{"formula": "CdCl2", "sg": "R-3m", "xc": "optB88-vdW", "calculated bandgap energy [eV]": 3.21, "experiment": "band gap 6.4 eV (single crystal, near-normal-incidence reflectance)"}
{"formula": "ψ-Au₃In₂", "xc": "PBE+D3", "calculated bandgap energy [eV]": 0.00}
{"formula": "Nb2TiWO8", "sg": "Cm", "xc": "HSE06+D3(BJ)-ATM", "calculated bandgap energy [eV]": 0.00}
{"formula": "tetragonal MgPbZrHfO₆", "sg": "No. 82", "xc": "PBEsol", "calculated bandgap energy [eV]": 3.09}
{"formula": "Sb₂Se₂Te", "case": "sheet, in-plane uniaxial ε = +2.25%, ⊥ shortest lattice translation, other dimensions kept constant", "xc": "r²SCAN+D4", "calculated bandgap energy [eV]": 0.86}
{"formula": "monoclinic Pb₂ZrGeN₄", "sg": "No. 8", "xc": "HSE06", "calculated bandgap energy [eV]": 2.41}
{"formula": "Zr2TaCo2Si3", "sg": "Cmc21", "case": "+1.6% biaxial strain in the (001) plane, other dimensions held", "xc": "PBEsol", "calculated bandgap energy [eV]": 0.00}
{"formula": "cubic ordered AlSb₀.₂₅As₀.₇₅", "sg": "No. 215", "case": "+1.5% (001) biaxial strain, out-of-plane dimension fixed", "xc": "HSE06@PBE", "calculated bandgap energy [eV]": 1.29}
{"formula": "monoclinic TiGe₂O₆", "sg": "No. 5", "case": "(001) biaxial strain, ε = +2.25%", "xc": "PBE0", "calculated bandgap energy [eV]": 6.74}
{"formula": "orthorhombic InSb", "sg": "No. 71", "case": "(100) biaxial strain, ε = -0.5%", "xc": "r²SCAN+D4", "calculated bandgap energy [eV]": 0.00, "experiment": "unstrained InSb (sphalerite, F-43m): band gap 0.18 eV (at Γ)"}
{"formula": "hexagonal NaSnN", "sg": "No. 186", "case": "-3% strain along [0001], no Poisson relaxation", "xc": "revPBE", "calculated bandgap energy [eV]": 0.96}
{"formula": "tetragonal Rb₂CaH₄", "sg": "No. 139", "xc": "PBEsol", "calculated bandgap energy [eV]": 3.11}
{"formula": "trigonal RuNiBi₂", "sg": "No. 164", "case": "(0001) biaxial strain, ε = +0.8%", "xc": "vdW-DF2", "calculated bandgap energy [eV]": 0.00}
{"formula": "hexagonal InGaO₃", "sg": "No. 194", "case": "external pressure of 3 GPa", "xc": "PBEsol", "calculated bandgap energy [eV]": 1.61, "experiment": "InGaO3 (β-Ga2O3 type, C2/m) at ambient pressure: band gap 3.3 eV (approximate)"}
{"formula": "FeB-type HfSi", "case": "-3% (001) biaxial strain, out-of-plane dimension fixed", "xc": "rev-vdW-DF2", "calculated bandgap energy [eV]": 0.00}
{"formula": "zinc-blende BP", "sg": "F-43m", "case": "+2.25% biaxial strain in the (001) plane", "xc": "GW (G0W0 from PBEsol)", "calculated bandgap energy [eV]": 1.50, "experiment": "unstrained BP (F-43m): band gap 2.1 eV"}